Computed values

With DFT (PBEsol), we obtain for Se_I in Cs2LiCrI6 (space group P-3m1) (1-in-18 replacement) a total magnetic moment per cell of 8 μB and a maximum local spin moment of 3.023 μB.
With HSE06 hybrid DFT, we obtain for Mo_Ta^0 in TaMo2Se2Te4 (space group P3m1) (36-atom simulation cell) a density of states N(E) averaged over approximately EF ± 0.4 eV of 0.370 states/eV per atom.
With PET-OMat-S (machine-learned potential), we obtain for ScNi2Ge3 (space group I4/mmm) a bulk modulus B0 of 114 GPa.
With PBE0, we obtain for a neutral Se vacancy (site 3 of 3) in Ga2TeSe (space group P3m1) (36-atom cell) a calculated max. energy gap near EF of 1.250 eV and a calculated energy of the lowest unoccupied state relative to the highest occupied state of 1.250 eV. Experimentally, GaTe0.5Se0.5 (alloy, monoclinic, C2/m) has a band gap of 1.8 eV (nanostructure, photoluminescence).
Calculations on Ge_Ga in ordered Sc0.25Ga0.5Al0.25N (space group Cmmm) (1-in-8 replacement) with SevenNet-l3i5 (machine-learned potential) yield a ΔE_sub of 1.05 eV.
With DFT (PBEsol), we obtain for the (100) face of Ru3RhAl4 (space group I4/mmm) (8.4 Å thick film) a density of states N(E) averaged over approximately EF ± 0.2 eV of 0.768 states/eV per atom.
With LDA+U, we obtain for Cu_Mg in MgZrN2 (space group Pnma) (1-in-8 replacement) a total magnetic moment per cell of 1 μB and a maximum local spin moment of 0.452 μB.
With BEEF-vdW, we obtain for CaLaAgSi3 (space group Fmmm) a density of states N(E) averaged over approximately EF ± 0.4 eV of 0.388 states/eV per atom.
With r²SCAN+rVV10, we obtain for a neutral P vacancy in Ba4PBiO (space group I4mm) (35-atom cell, from the pure elements) a formation energy E_f of 3.71 eV.
Calculations on the (100) face of ZrNiCuSi2 (space group I-4m2) (5.6 Å thick film) with DFT-LDA (remark: doubtful: it includes the strain energy of another functional's geometry) yield an E_surf of 2.51 J m-2.
Calculations on Ni_Pt (next to 8 Pt and 4 V) in V2Pt3 (space group I4/mmm) (1-in-15 replacement) with HSE06 hybrid DFT yield a ΔE_sub of 0.82 eV.
Calculations on H_i^0 in Ta8Pt (space group I4/mmm) (tantalum-rich, 27 atoms/cell) with TM (remark: doubtful: it includes the strain energy of another functional's geometry) yield a formation energy E_f of -0.30 eV.
With r²SCAN+SOC, we obtain for the (100) face of LaPtBN (space group P4/nmm) (9.5 Å thick film) (remark: doubtful) a density of states N(E) averaged over approximately EF ± 0.2 eV of 0.392 states/eV per atom.
With PET-OMAD-S (machine-learned potential), we obtain for Y6Rh4Zn3Au3 (space group Amm2) a bulk modulus B0 of 97 GPa.
Calculations on Zn_Ir^0 in Ir2AuZn3 (space group Cmmm) (relative to the pure elements, supercell of 24 atoms) with DFT (PBEsol) yield a formation energy E_f of 0.37 eV.
Calculations on the (110) face of strontium hexaboride (space group Pm-3m) (14.8 Å thick film) with TPSS (remark: doubtful: it includes the strain energy of another functional's geometry) yield an E_surf of 2.88 J m-2.